SnF2 in Fm-3m, (111) surface, 6.7 Å film; HSE06@PBE; electron affinity (EA): 1.49 eV
rock-salt NaBr in Fm-3m, (110) surface, 10.5 Å film; DFT-LDA; electron affinity (EA): 2.50 eV; vs lab value: NaBr (Fm-3m): electron affinity = 0.4 eV (experimental parameter quoted from the review by Poole et al.)
Al2AsSb in R3m, (11-20) slab, 8.4 Å film; SCAN; electron affinity (EA): 4.24 eV
Bi4Sb2Te9, atomically thin sheet; r²SCAN; electron affinity (EA): 4.36 eV
Sb2Se3 in Pnma, atomically thin sheet, 3 layers; DFT-LDA; electron affinity (EA): 4.48 eV; vs lab value: Sb2Se3 (Pnma): electron affinity = 4.15 eV
SrSnN2 in P4/nmm, (100) surface, 4.0 Å film; HSE03; electron affinity (EA): 2.83 eV
Cl5K4Na in C2/m, (100) slab, 19.1 Å film; PBE+D3(BJ); electron affinity (EA): 1.08 eV
GaAlO3 in R-3, (11-20) surface, 4.9 Å film; PW91; electron affinity (EA): 4.81 eV
B1 FRb, (001) slab, 14.0 Å film; WC; electron affinity (EA): 0.76 eV
STi in P-6m2, (11-20) slab, 6.5 Å film; GGA-PBE; electron affinity (EA): 3.80 eV
O4RhTa in I41md, (110) slab, 7.1 Å film; r²SCAN; electron affinity (EA): 6.11 eV
wurtzite AlP in P63mc, (10-10) surface, 6.7 Å film; HSE06@PBE; electron affinity (EA): 3.68 eV
HfSnS2Se2 in P2/m, sheet, 1 layer; r2SCAN+D3(BJ); electron affinity (EA): 6.16 eV
InGaAsBi in R3m, (11-20) surface, 6.6 Å film; r2SCAN+D4; electron affinity (EA): 4.28 eV
SrF2, (110) film, about 8 Å thick, with Pb for the outermost Sr; optB88-vdW; electron affinity (EA): 1.85 eV
Cu2InO4Sc in C2/m, (010) slab, 6.5 Å film; GGA-PBEsol; electron affinity (EA): 3.73 eV